Task: estimate the r2SCAN+rVV10 result for BeTeCl2 (I-4m2).
Answer: average volume per atom 22.8 Å³ per atom

Q: What does DFT (r2SCAN) give for Ra2BaI3F3 (Cmme)?
A: The average volume per atom is 30.7 Å³ per atom.

Task: estimate the DFT (r2SCAN) result for CaCdTi2O6 (R3).
Answer: average volume per atom 11.3 Å³ per atom

Task: estimate the DFT (r2SCAN) result for Y3ZrC2H4 (P-3m1).
Answer: average volume per atom 12.9 Å³ per atom

Task: estimate the DFT (r2SCAN) result for Hg2In4SeS7 (R3m).
Answer: average volume per atom 23.8 Å³ per atom

Q: What does DFT (r2SCAN) give for Li6Co7Al16 (Fm-3m)?
A: The average volume per atom is 13.9 Å³ per atom.

Task: estimate the DFT (r2SCAN) result for La2SnS5 (Pbam).
Answer: average volume per atom 22.8 Å³ per atom

Q: What does hybrid DFT (HSE06) give for Na2TlAgF6 (R3)?
A: The average volume per atom is 15.2 Å³ per atom.

Task: estimate the DFT (r2SCAN) result for Hg3Ge2O5 (C2).
Answer: average volume per atom 17.9 Å³ per atom

Task: estimate the r2SCAN+rVV10 result for Sr2Ca2SbBr5 (Immm).
Answer: average volume per atom 32.8 Å³ per atom

Task: estimate the rev-vdW-DF2 result for LaBi2Te (Cmcm).
Answer: average volume per atom 33.5 Å³ per atom

Task: estimate the DFT (r2SCAN) result for Pa3Tc3Ga8 (Immm).
Answer: average volume per atom 18.1 Å³ per atom

Task: estimate the DFT (r2SCAN) result for NaMgIn2 (P4/nmm).
Answer: average volume per atom 24.8 Å³ per atom

Q: What does r2SCAN+rVV10 give for Li2SrCu2P2 (R-3m)?
A: The average volume per atom is 16.1 Å³ per atom.

Q: What does rev-vdW-DF2 give for Tl2ReNCl4 (P4mm)?
A: The average volume per atom is 26.7 Å³ per atom.

Task: estimate the r2SCAN+rVV10 result for NaCrTe2 (P-3m1).
Answer: average volume per atom 25.9 Å³ per atom

Q: What does DFT (r2SCAN) give for V6OsGe (Pm-3)?
A: The average volume per atom is 13.4 Å³ per atom.

Q: What does DFT (r2SCAN) give for NaAuTe (Cmcm)?
A: The average volume per atom is 29.6 Å³ per atom.
Experiment gives NaAuTe (P63/mmc) a volume of 25.54 Å³/atom (diffraction).

Q: What does DFT (r2SCAN) give for KLaCdO3 (R3m)?
A: The average volume per atom is 17.8 Å³ per atom.

Q: What does DFT (r2SCAN) give for LiAuC2 (P-6m2)?
A: The average volume per atom is 16.1 Å³ per atom.

Task: estimate the BEEF-vdW result for Mg3MoO6 (R3).
Answer: average volume per atom 10.9 Å³ per atom

Task: estimate the r2SCAN+rVV10 result for IrICl2 (C2/m).
Answer: average volume per atom 25.7 Å³ per atom

Q: What does HSE06+D3 give for BaSb2F12 (P-1)?
A: The average volume per atom is 14.6 Å³ per atom.

Task: estimate the hybrid DFT (HSE06) result for beta-VO(PO4) (Pnma).
Answer: average volume per atom 12.6 Å³ per atom
Experiment gives it a volume of 11.87 Å³/atom (diffraction).

Q: What does hybrid DFT (HSE06) give for PdTl6O2 (P-31m)?
A: The average volume per atom is 24.4 Å³ per atom.

Q: What does hybrid DFT (HSE06) give for Ac2ZnO4 (I4/mmm)?
A: The average volume per atom is 14.8 Å³ per atom.

Q: What does r2SCAN+rVV10 give for BaPtBi (P213)?
A: The average volume per atom is 31.7 Å³ per atom.

Task: estimate the r2SCAN+rVV10 result for Ba3Zr2Se3S4 (I4/mmm).
Answer: average volume per atom 27.8 Å³ per atom

Task: estimate the DFT (r2SCAN) result for SrAg2Tl (Imma).
Answer: average volume per atom 26.1 Å³ per atom

Q: What does hybrid DFT (HSE06) give for CaTiN2 (Pmmn)?
A: The average volume per atom is 13.3 Å³ per atom.
In the lab, CaTiN2 (Pmmn) shows a volume of 13.41 Å³/atom (293 K, diffraction).

Task: estimate the DFT (r2SCAN) result for NbNS (Pmmn).
Answer: average volume per atom 18.0 Å³ per atom

Task: estimate the DFT (r2SCAN) result for CaPd2Sn (Fm-3m).
Answer: average volume per atom 19.0 Å³ per atom